Computed values

We ran DFT (PBEsol) on Ti7GaN2 (Fm-3m) and found that its Poisson's ratio (Hill average) is 0.304, its longitudinal speed of sound in a polycrystal is 7.329 km/s, its transverse speed of sound in a polycrystal is 3.886 km/s and its elastic Debye temperature is 539.7 K.
When cubic F6SrW (Fm-3m) is calculated with WC, the Poisson's ratio (Hill average) is 0.355.
We ran HSE06 hybrid DFT on cubic Cr4InMo (F-43m) and found that its Poisson's ratio (Hill average) is 0.313, its longitudinal speed of sound in a polycrystal is 6.577 km/s, its transverse speed of sound in a polycrystal is 3.430 km/s and its elastic Debye temperature is 483.9 K.
We ran DFT (PBEsol) on cubic Cu4HfZn (F-43m) and found that its Poisson's ratio (Hill average) is 0.299, its longitudinal speed of sound in a polycrystal is 4.904 km/s, its transverse speed of sound in a polycrystal is 2.626 km/s and its elastic Debye temperature is 369.3 K.
We ran DFT (PBEsol) on cubic Pd7Zr (Fm-3m) (at 3 GPa) and found that its Poisson's ratio (Hill average) is 0.347, its longitudinal speed of sound in a polycrystal is 5.167 km/s, its transverse speed of sound in a polycrystal is 2.501 km/s and its elastic Debye temperature is 340.0 K.
When cubic CmO2 (Fm-3m) is calculated with r2SCAN meta-GGA, the Poisson's ratio (Hill average) is 0.353, the longitudinal speed of sound in a polycrystal is 4.633 km/s, the transverse speed of sound in a polycrystal is 2.207 km/s and the elastic Debye temperature is 312.8 K.
When tetragonal Co4Ga3W (P4/mmm) is calculated with DFT (PBEsol), the Poisson's ratio (Hill average) is 0.318, the longitudinal speed of sound in a polycrystal is 5.621 km/s, the transverse speed of sound in a polycrystal is 2.907 km/s and the elastic Debye temperature is 426.4 K.
We ran r2SCAN meta-GGA on A15 Cr3Ru and found that its Poisson's ratio (Hill average) is 0.330, its longitudinal speed of sound in a polycrystal is 7.011 km/s, its transverse speed of sound in a polycrystal is 3.534 km/s and its elastic Debye temperature is 513.8 K.
We ran r2SCAN meta-GGA on tetragonal C3Mn5 (I4/mcm) and found that its Poisson's ratio (Hill average) is 0.315, its longitudinal speed of sound in a polycrystal is 8.478 km/s, its transverse speed of sound in a polycrystal is 4.410 km/s and its elastic Debye temperature is 731.9 K.
When cubic KRbSeZn (F-43m) (on the lattice of RbKZnTe) is calculated with r2SCAN meta-GGA, the Poisson's ratio (Hill average) is 0.263, the longitudinal speed of sound in a polycrystal is 2.315 km/s, the transverse speed of sound in a polycrystal is 1.314 km/s and the elastic Debye temperature is 130.2 K.
We ran WC on Li3N (Pm-3m) and found that its Poisson's ratio (Hill average) is 0.252, its longitudinal speed of sound in a polycrystal is 8.700 km/s, its transverse speed of sound in a polycrystal is 5.013 km/s and its elastic Debye temperature is 672.5 K. Measurements on Li3N (alpha, hexagonal, P6/mmm) find a Debye temperature of 670 K (single crystal, calorimetric, heat-pulse relaxation calorimetry).
We ran DFT (PBEsol) on cubic F6HfV (Fm-3m) and found that its Poisson's ratio (Hill average) is 0.320.
We ran DFT (PBEsol) on hexagonal InMnNb (P63/mmc) and found that its Poisson's ratio (Hill average) is 0.325, its longitudinal speed of sound in a polycrystal is 4.711 km/s, its transverse speed of sound in a polycrystal is 2.397 km/s and its elastic Debye temperature is 313.4 K.
We ran AM05 on zincblende strontium oxide (remark: doubtful) and found that its Poisson's ratio (Hill average) is 0.388 and its longitudinal speed of sound in a polycrystal is 4.575 km/s. When SrO (Fm-3m) is measured, the Poisson's ratio is 0.21 and the longitudinal speed of sound is 5.761 km/s (240 K, Hill average of single-crystal elastic constants).
We ran DFT (PBEsol) on cubic Cd3PbS4 (Pm-3m) and found that its Poisson's ratio (Hill average) is 0.307, its longitudinal speed of sound in a polycrystal is 4.237 km/s, its transverse speed of sound in a polycrystal is 2.236 km/s and its elastic Debye temperature is 268.9 K.
When hexagonal CoSbSr (P63/mmc) is calculated with HSE06 hybrid DFT, the Poisson's ratio (Hill average) is 0.322, the longitudinal speed of sound in a polycrystal is 4.071 km/s, the transverse speed of sound in a polycrystal is 2.085 km/s and the elastic Debye temperature is 238.7 K.
When cubic Cs2I6W (Fm-3m) is calculated with DFT (PBEsol), the Poisson's ratio (Hill average) is 0.279, the longitudinal speed of sound in a polycrystal is 1.948 km/s, the transverse speed of sound in a polycrystal is 1.078 km/s and the elastic Debye temperature is 105.1 K.
When cubic Ba6O8Sn (Fm-3m) is calculated with WC, the Poisson's ratio (Hill average) is 0.285, the longitudinal speed of sound in a polycrystal is 4.820 km/s, the transverse speed of sound in a polycrystal is 2.644 km/s and the elastic Debye temperature is 319.9 K.
We ran HSE06 hybrid DFT on CuNi (Pmma) and found that its Poisson's ratio (Hill average) is 0.334, its longitudinal speed of sound in a polycrystal is 5.231 km/s, its transverse speed of sound in a polycrystal is 2.612 km/s and its elastic Debye temperature is 390.5 K.
We ran DFT-LDA on magnesium oxide (MgO) and found that its Poisson's ratio (Hill average) is 0.168, its longitudinal speed of sound in a polycrystal is 9.690 km/s, its transverse speed of sound in a polycrystal is 6.120 km/s and its elastic Debye temperature is 959.1 K. Experimentally, it has a Poisson's ratio of 0.18 (295 K, Voigt-Reuss-Hill average of measured elastic constants), a longitudinal speed of sound of 9.661 km/s, a transverse speed of sound of 6.04 km/s (rock salt, 293 K, Hill average of single-crystal constants, resonance) and a Debye temperature of 945 K (300 K, from elastic constants).
We ran DFT (PBEsol) on PtSTe (F-43m) and found that its Poisson's ratio (Hill average) is 0.294, its longitudinal speed of sound in a polycrystal is 3.088 km/s, its transverse speed of sound in a polycrystal is 1.669 km/s and its elastic Debye temperature is 190.5 K.
When cubic InNbRu2 (Fm-3m) is calculated with DFT (PBEsol), the Poisson's ratio (Hill average) is 0.305, the longitudinal speed of sound in a polycrystal is 5.883 km/s, the transverse speed of sound in a polycrystal is 3.116 km/s and the elastic Debye temperature is 414.4 K.
We ran DFT (PBEsol) on KBa2O6Br (Fm-3m) and found that its Poisson's ratio (Hill average) is 0.306, its longitudinal speed of sound in a polycrystal is 5.036 km/s, its transverse speed of sound in a polycrystal is 2.663 km/s and its elastic Debye temperature is 360.9 K.
When alpha-carbon monoxide is calculated with r2SCAN+D3(BJ), the Poisson's ratio (Hill average) is 0.331.